Simulation summary

1. cubic SnBaO₃, under an applied pressure of 4 GPa: rigid-ion Morse (force field) average volume per atom 13.7 Å³ per atom [experiment: SnBaO3 (Pm-3m) at ambient pressure: volume = 13.87 Å³/atom (diffraction)]
2. W₃Ti₂NbN₆ [No. 156], under an applied pressure of 5 GPa: MACE-MPA-0 (machine-learned potential) average volume per atom 10.0 Å³ per atom